Simulation summary

compound  symmetry  system  method  calculated VBM–CBM gap [eV]  experiment
Mg2CdZnO4  I-42m  +0.8% biaxial strain in the (001) plane  PBE0-1/3  4.45  -
wurtzite indium(III) nitride  P6_3mc  -1.5% strain applied along the [1-100] axis  WC  0.00  unstrained InN (P63mc): band gap 0.7 eV (photoluminescence)
K2NbO3F  I4mm  -  HSEsol  3.00  -
ordered Al0.5Ga0.5N  R3m  ε_biax = +0.8% in the (0001) plane  DFT-HSE06  3.84  -